Crystal	Symmetry	Case	Theory	Remark	Theoretical bandgap [eV]	lab value
low cristobalite (SiO2)	-	+2.25% shear strain between [001] and [100]	HSE	-	7.55	unstrained SiO2 (phase not stated): band gap = 9.0 eV (indirect)
CdZnIn4O8	F-43m	-	r²SCAN+rVV10	-	1.64	-
Sc2InAlN4	P2/m, No. 10	-1% biaxial strain in the (001) plane	HSE	-	2.54	-
HfNb2TiO8	Pm, No. 6	+2.4% uniaxial strain along [100]	TPSS	-	0.00	-
ordered PbS0.75Se0.25	Cmmm, No. 65	+3% biaxial strain in the (001) plane	HSE	-	0.77	-
MoHg6	Fm-3m, No. 225	-	GGA-PBE	-	0.00	-
beta-Si3N4	P63/m, No. 176	-1% biaxial strain in the (10-10) plane	HSE06@PBE	-	5.98	unstrained Si3N4 (amorphous): band gap = 5.0 eV (approximate value)
anduoite (RuAs2)	-	+2.4% biaxial strain in the (001) plane, other dimensions held	GW (G₀W₀@PBE)	-	0.71	unstrained RuAs2 (Pnnm): band gap = 0.8 eV (powder, 300 K, optical reflectance)
TiSi3C4	P-4m2, No. 115	-1.2% uniaxial strain along [001]	GGA-PBEsol	-	0.96	-
Pb3Sn2TiO9	Pm, No. 6	-	HSE	-	3.10	-
MgO	Fm-3m, No. 225	-2.4% biaxial strain in the (111) plane	HSE06@PBE	-	6.57	unstrained MgO (Fm-3m): band gap = 7.8 eV (direct)
ordered Hf0.5Zr0.5O2	I-4m2, No. 119	-	HSE06+D3(BJ)-ATM	-	5.71	-
ordered TiSe0.5S0.5	Imm2, No. 44	-0.75% biaxial strain in the (100) plane	GGA-PBE	-	0.00	-
Hf8O13	R-3, No. 148	+0.8% biaxial strain in the (10-10) plane	PBE0@PBE	-	2.06	-
ordered Ge1.5Si1.5N4	P-6, No. 174	-1% biaxial strain in the (0001) plane	HSE06@PBE	-	4.64	-
ordered Ga0.75In0.25N	R-3m, No. 166	at 20 GPa	GGA-PBEsol	-	0.91	Ga0.75In0.25N (alloy, P63mc): band gap = 2.55 eV (film, 105 nm, 295 K, optical transmission)
In2GaAlO6	Cm, No. 8	+4.5% shear strain between [100] and [010]	HSE06@PBE	-	2.99	-
Mg2TlAl	F-43m, No. 216	on the lattice of Mg2TlIn	GGA-PBE	-	0.00	-
In3Ga3NAs5	Pm, No. 6	-1.6% uniaxial strain along [001]	HSE	doubtful: the step to a band edge, which was taken from another method's bands, may not hold here	0.00	-
TiNbCN	P3m1, No. 156	on the lattice of TiMoCN	GGA-PBEsol	-	0.00	-
anatase TiO2	I41/amd, No. 141	-	HSEsol	-	3.54	band gap = 3.2 eV (anatase, bulk value)
RuPtCu2Al8	C222	-2.25% biaxial strain in the (001) plane	DFT-LDA	-	0.00	-
BP	-	freestanding sheet	HSE06@PBE	-	1.36	-
ordered AlP0.5As0.5	R3m, No. 160	-2.4% biaxial strain in the (0001) plane	DFT-LDA	-	0.97	-
ordered ZnS0.6Se0.4	R3m, No. 160	at 2 GPa	GGA-PBEsol	-	1.57	-
WMoS2Se2	P-6m2, No. 187	at 2 GPa	GW (G₀W₀@LDA)	doubtful	0.92	WMoS2Se2 (alloy, P63/mmc): optical gap = 1.74 eV (nanostructure, UV-Vis absorbance)
LiBiGe2O6	P4/mmm, No. 123	-	HSE06+D3(BJ)	-	2.19	-
Sr2TiN2I2	I4/mmm, No. 139	-	GGA-PBE	-	0.17	-
LuNbO4	P2/c, No. 13	-	HSE06@PBE	-	5.44	-
cubic SrTiO3	Pm-3m	on the lattice of BaTiO3	HSEsol	-	3.07	unstrained SrTiO3 (Pm-3m): band gap = 3.2 eV (powder, photoelectrochemical photocurrent spectrum)
CaZn2NSb	Pmmm, No. 47	-	GGA-PBE	-	0.00	-
Y3BiO4Se2	Amm2, No. 38	+0.5% biaxial strain in the (010) plane	PBE0@PBE	doubtful: the k-points may have missed a band edge, or a crossing of bands	3.30	-